Calculated properties

CdHgSSe [R3m]; MACE-MPA-0 (machine-learned potential); frequency of the lowest Γ-point optical mode (negative values denote imaginary frequencies) 26.24 cm^-1
AlTaCSi [R3m]; MACE-MPA-0 (machine-learned potential); frequency of the lowest Γ-point optical mode (negative values denote imaginary frequencies) 109.3 cm^-1
Al2PSb [P3m1]; PET-OMAD-S+D3(BJ) (machine-learned potential); frequency of the lowest Γ-point optical mode (negative values denote imaginary frequencies) 62.38 cm^-1
δ-WN [P-6m2], -1.5% biaxial strain in the (11-20) plane, other dimensions held; PBEsol; frequency of the lowest Γ-point optical mode (negative values denote imaginary frequencies) 513.1 cm^-1
VWSi4 [C2/m]; PET-MAD-S 1.6 (machine-learned potential); frequency of the lowest Γ-point optical mode (negative values denote imaginary frequencies) 206.9 cm^-1
Li2HOI [Pnma], +1.8% shear strain between [100] and [010]; PBE; frequency of the lowest Γ-point optical mode (negative values denote imaginary frequencies) 29.99 cm^-1; mean clamped-ion dielectric constant 2.766; static refractive index n(0) averaged over directions 1.663
TiBiRu2O6 [R3]; PET-OMat-S (machine-learned potential); frequency of the lowest Γ-point optical mode (negative values denote imaginary frequencies) 93.16 cm^-1
double perovskite Cs2CuBiCl6 [Fm-3m], at 8 GPa; PBE+D3; frequency of the lowest Γ-point optical mode (negative values denote imaginary frequencies) 39.60 cm^-1
GaAlNP [P3m1], -2% biaxial strain in the (10-10) plane; PBEsol; frequency of the lowest Γ-point optical mode (negative values denote imaginary frequencies) 104.9 cm^-1
Bi2RuAlO6 [C2/m]; MACE-MPA-0 (machine-learned potential); frequency of the lowest Γ-point optical mode (negative values denote imaginary frequencies) -165.6 cm^-1
GeSi3 [Pmn21], +0.75% equibiaxial strain in (001); GFN1-xTB (tight binding); frequency of the lowest Γ-point optical mode (negative values denote imaginary frequencies) 83.36 cm^-1
tetragonal BaTiO3 [P4mm], +3% biaxial strain in the (110) plane; MACE-MPA-0+D3(BJ) (machine-learned potential); frequency of the lowest Γ-point optical mode (negative values denote imaginary frequencies) -186.3 cm^-1
W3MoO12 [Pmm2]; PET-OMAD-S (machine-learned potential); frequency of the lowest Γ-point optical mode (negative values denote imaginary frequencies) -136.8 cm^-1
vanadium oxymonochloride [Pmmn]; r2SCAN+D3(BJ) (remark: doubtful); frequency of the lowest Γ-point optical mode (negative values denote imaginary frequencies) -703.8 cm^-1
CrVP2 [Imm2]; MACE-MPA-0 (machine-learned potential); frequency of the lowest Γ-point optical mode (negative values denote imaginary frequencies) 170.7 cm^-1
L10 NiFe, -1% equibiaxial strain in (001); CHGNet 0.3.0 (machine-learned potential); frequency of the lowest Γ-point optical mode (negative values denote imaginary frequencies) 128.1 cm^-1
2H-CuGaO2 [P63/mmc]; PET-OMat-S (machine-learned potential); frequency of the lowest Γ-point optical mode (negative values denote imaginary frequencies) 44.71 cm^-1
MoAg [P-6m2]; SevenNet-l3i5 (machine-learned potential); frequency of the lowest Γ-point optical mode (negative values denote imaginary frequencies) 75.74 cm^-1
CsRbCl2 [P-3m1], +1% biaxial strain in the (0001) plane; PBEsol; frequency of the lowest Γ-point optical mode (negative values denote imaginary frequencies) 45.13 cm^-1; mean clamped-ion dielectric constant 2.451
TaNbC2 [P4/mmm], +1.5% [110] uniaxial strain; r2SCAN; frequency of the lowest Γ-point optical mode (negative values denote imaginary frequencies) 170.3 cm^-1
sinoite (disilicon dinitride oxide); PBEsol; frequency of the lowest Γ-point optical mode (negative values denote imaginary frequencies) 175.5 cm^-1; mean clamped-ion dielectric constant 3.392; static refractive index n(0) averaged over directions 1.842 [measured: refractive index = 1.74 (at 589 nm, least principal value)]
lead zirconate titanate 50/50 [P4mm], -2% equibiaxial strain in (100); PBEsol; frequency of the lowest Γ-point optical mode (negative values denote imaginary frequencies) 31.27 cm^-1; mean clamped-ion dielectric constant 6.715; static refractive index n(0) averaged over directions 2.591 [measured: PbZr0.5Ti0.5O3 (alloy, P4mm): refractive index = 2.54 (film, ellipsometry at 633 nm); PbZr0.5Ti0.5O3 (perovskite, P4mm): electronic permittivity = 5.64 (film, spectroscopic ellipsometry)]
HgZn3Te4 [P3m1]; Stillinger-Weber (force field); frequency of the lowest Γ-point optical mode (negative values denote imaginary frequencies) 31.58 cm^-1
Sr2Ca2Sb2O [Imm2]; PBE; frequency of the lowest Γ-point optical mode (negative values denote imaginary frequencies) 62.46 cm^-1
4H-zinc monosulfide, ε_biax = +1.6% in the (0001) plane, all other strains zero; PBE; frequency of the lowest Γ-point optical mode (negative values denote imaginary frequencies) 55.24 cm^-1; mean clamped-ion dielectric constant 5.990; static refractive index n(0) averaged over directions 2.447 [measured: unstrained ZnS (ZnS type): electronic permittivity = 5.07; unstrained ZnS (sphalerite, F-43m): refractive index = 2.368 (visible)]
ScSnSe2I [I-4m2]; PET-OMAD-S (machine-learned potential); frequency of the lowest Γ-point optical mode (negative values denote imaginary frequencies) 23.44 cm^-1
NaCuS [P4/nmm], +3% equibiaxial strain in (001); PET-MAD-S 1.6 (machine-learned potential); frequency of the lowest Γ-point optical mode (negative values denote imaginary frequencies) 73.61 cm^-1
NbAl5 [P6322]; r2SCAN; frequency of the lowest Γ-point optical mode (negative values denote imaginary frequencies) 127.3 cm^-1
Li2TiWO6 [P4/m]; PBEsol; frequency of the lowest Γ-point optical mode (negative values denote imaginary frequencies) -213.7 cm^-1
Cd2MgS3 [P3m1]; PBEsol; frequency of the lowest Γ-point optical mode (negative values denote imaginary frequencies) 38.73 cm^-1; mean clamped-ion dielectric constant 5.466; static refractive index n(0) averaged over directions 2.338
CoNiSi4 [P4/mmm], +2% uniaxial strain along [001], other dimensions held; PBE; frequency of the lowest Γ-point optical mode (negative values denote imaginary frequencies) 172.3 cm^-1
InBSb2 [R3m]; PET-OMAD-S (machine-learned potential); frequency of the lowest Γ-point optical mode (negative values denote imaginary frequencies) 43.87 cm^-1